Comparing methods with experiment: volume

Cd2V2O7 (P-1): expt.: 12.79 Å³/atom (296 K, diffraction) | calculated: DFT (r2SCAN) 12.8 Å³/atom
β-PbAlO(BO3): expt.: 11.74 Å³/atom (diffraction) | calculated: DFT (r2SCAN) 11.76 Å³/atom
C8H12O4 (P-1): expt.: 8.54 Å³/atom (298 K, diffraction); 8.83 Å³/atom (296 K, diffraction) | calculated: r2SCAN+D3(BJ)-ATM 7.998 Å³/atom; PET-OMAD-S+D3(BJ) (machine-learned potential) 7.728 Å³/atom; rVV10 7.919 Å³/atom; PET-OMat-S+D3(BJ) (machine-learned potential) 7.945 Å³/atom; HSE06+D3 7.995 Å³/atom
δ′-NbN (P63/mmc): expt.: 10.55 Å³/atom (diffraction) | calculated: DFT (PBEsol) 10.44 Å³/atom; DFT (PBE) 10.73 Å³/atom; DFT (LDA) 10.34 Å³/atom; hybrid DFT (HSE06) 10.45 Å³/atom; vdW-DF2 11.54 Å³/atom
LuOBr (P4/nmm): expt.: 19.73 Å³/atom (293 K, diffraction) | calculated: DFT (PBE) 22.66 Å³/atom; hybrid DFT (HSE06) 21.83 Å³/atom; DFT (r2SCAN) 20.32 Å³/atom; DFT (PBEsol) 19.44 Å³/atom; rVV10 20.01 Å³/atom
Y2C electride (R-3m): expt.: 22.71 Å³/atom (diffraction) | calculated: hybrid DFT (HSE06) 23.06 Å³/atom; PBE0 23.03 Å³/atom; r2SCAN+rVV10 22.95 Å³/atom; DFT (LDA) 21.51 Å³/atom; DFT (PBE) 23.04 Å³/atom
Tl4Bi2S5 (Pnma): expt.: 27.10 Å³/atom (diffraction) | calculated: r2SCAN+rVV10 27.2 Å³/atom
KSn(C2O4)F (P21/c): expt.: 15.36 Å³/atom (273 K, diffraction) | calculated: r2SCAN+rVV10 14.31 Å³/atom
wadsleyite (Mg2SiO4) (Imma): expt.: 9.61 Å³/atom (diffraction); 9.63 Å³/atom (diffraction); 9.63 Å³/atom (diffraction); 9.61 Å³/atom (diffraction) | calculated: hybrid DFT (HSE06) 9.607 Å³/atom; SevenNet-l3i5 (machine-learned potential) 9.958 Å³/atom; rigid-ion Morse (force field) 9.88 Å³/atom; DFT (PBEsol) 9.658 Å³/atom; DFT (r2SCAN) 9.6 Å³/atom
rock-salt TiC (Fm-3m): expt.: 10.13 Å³/atom (diffraction) | calculated: DFT (r2SCAN) 10.13 Å³/atom; DFT (LDA) 9.681 Å³/atom; hybrid DFT (HSE06) 9.973 Å³/atom; DFT (PBEsol) 9.901 Å³/atom; PBE0 9.96 Å³/atom
chalconatronite (Na2Cu(CO3)2·3H2O): expt.: 10.18 Å³/atom (293 K, diffraction); 10.16 Å³/atom (diffraction) | calculated: r2SCAN+rVV10 9.79 Å³/atom; r2SCAN+U+rVV10 9.78 Å³/atom
(SeCl3)(AsF6) (P21/c): expt.: 19.31 Å³/atom (diffraction) | calculated: r2SCAN+rVV10 18.09 Å³/atom